Calculated properties

DFT-PBE gives the Pt2Ga3(0001) surface [#164] (5.2 Å film) a workfunction of 4.46 eV. DFT (LDA) gives a nanosheet of 1T-PtSe2 [#164] (2 layers) a theoretical Eg^dir of 0.728 eV. r²SCAN+D4 predicts that I substituting for Cl (site 3 of 3) in Cs5RbCl6 [P-3m1] (1 in 18) has a theoretical widest gap in the density of states around EF of 5.044 eV and a theoretical HOMO-LUMO gap of 5.044 eV. DFT-PBE predicts that BeAlGaO4 [#11] has a V/N of 11.1 A^3/atom. Experimentally, bulk Sn3SSe5 (alloy, P-3m1) has an optical gap of 1.41 eV (300 K, piezoreflectance). r²SCAN+rVV10 predicts that a nanosheet of Sn3SSe5 [#157] (1 layer) has a theoretical Eg^dir of 1.540 eV. DFT-PBEsol gives a film, in (101) orientation, of PtPd (about 14 Å thick ({111} on the underlying cubic axes), with Co for the outermost Pt) a workfunction of 5.05 eV. r²SCAN+rVV10 gives an O dopant on a C site (next to 6 Ta) in Ta2TiC3 [#12] (under -0.75% of biaxial strain in the (11-20) plane ({110} on the underlying cubic axes), 1 in 12) an average DOS within approximately ±0.4 eV of the Fermi level of 0.294 states/eV per atom. HSEsol gives the PbSnSeTe(11-20) surface [#160] (8.8 Å film) a VBM depth below vacuum of 4.90 eV. DFT-r2SCAN gives the PdPb2(101) surface [#140] (4.4 Å film) an average DOS within approximately ±0.2 eV of the Fermi level of 0.434 states/eV per atom. DFT-r2SCAN gives the (010) surface of PdNiGeSi [Pmn21] (11.5 Å film) a workfunction of 4.85 eV. MACE-MPA-0 (machine-learned potential) predicts that La2AsN [P4/mmm] has a V/N of 24.5 A^3/atom. DFT-HSE06 gives NaBiZrTiO6 [#8] (remark: doubtful: it includes the strain energy of another functional's geometry) an energy relative to the composition-weighted average of NaBiTi2O6 and NaBiZr2O6 in their C2/m forms of 2.440 meV atom⁻¹. DFT-r2SCAN predicts that SnSi3 [#42] has a V/N of 24.8 A^3/atom. PBE+D3(BJ) predicts that a nanosheet of SnPtS4 [#10] (2 layers) has a theoretical Eg^dir of 1.396 eV. revPBE gives a neutral vacant Te site (site 1 of 3) in Cd8SSeTe6 [#25] (32-atom cell) a theoretical widest gap in the density of states around EF of 0.755 eV and a theoretical HOMO-LUMO gap of 0.755 eV. DFT-PBEsol predicts that a Pb dopant on an In site (site 1 of 3) in ScInN2 [#25] (1 in 6) has a substitution energy E_sub of 2.26 eV.